Computed values

Compound  Space group  Case  Method  Remark  Volume [Å³/atom]  measured
Ta10AgAu  C2/m, #12  -  EAM (force field)  doubtful: it relaxed to a cell whose proportions differ from the given one's by over 8%  18.2  -
Pb3ZnS2Se2  R3m, #160  -  DFT (PBEsol)  -  24.3  -
27R-SiC  -  -1.6% biaxial strain in the (0001) plane  DFT (PBEsol)  -  10.0  unstrained SiC (27-layer polytype, R3m): volume = 10.34 Å³/atom (diffraction)
HgTl2PbBr4  C2/m, #12  -  optB88-vdW  -  35.1  -